Simulation summary

crystal	space group	system	theory	remark	highest zone-center phonon [cm-1]	experiment
Hf2ZrTiO8 (hafnium zirconium titanium oxide)	C222, no. 21	-	r2SCAN	without LO-TO splitting	836	-
Mg3SeTe2	P-3m1, no. 164	-	MACE-MPA-0 (machine-learned potential)	without LO-TO splitting	267	-
MgZnBr4 (magnesium zinc bromide)	Cmmm, no. 65	-	SevenNet-l3i5 (machine-learned potential)	without LO-TO splitting	278	-
BaPb2S3 (barium lead sulfide)	P-3m1, no. 164	-	PBEsol	without LO-TO splitting	239	-
berndtite (S2Sn)	P-3m1, no. 164	-	PBE+D3(BJ)	without LO-TO splitting	334	highest zone-centre phonon = 339 cm⁻¹ (single crystal, room-temperature far-infrared reflectivity)
BGa7N8	Pm, no. 6	-	PET-OMAD-S (machine-learned potential)	without LO-TO splitting	774	-
Mg3S5SeZn3	P3m1, no. 156	-	PET-OMat-S (machine-learned potential)	without LO-TO splitting	384	-
AlCl3 (aluminum chloride)	-	free-standing 2D crystal, biaxial in-plane strain ε = +3%	PBEsol	without LO-TO splitting	481	-